First-principles data

Crystal, Theory, Shear modulus μ [GPa], Tensile modulus [GPa], Lateral contraction ratio ν, Theoretical density [g/cm3], Bulk modulus [GPa], Universal anisotropy, expt.
reidite-type hafnium(IV) silicate, DFT-r2SCAN, 123, 318, 0.29, 7.71, 253, 0.27, "density = 7.76 g/cm³ (scheelite type); HfSiO4 (I41/amd): Young's modulus = 297 GPa (powder, nanoindentation)"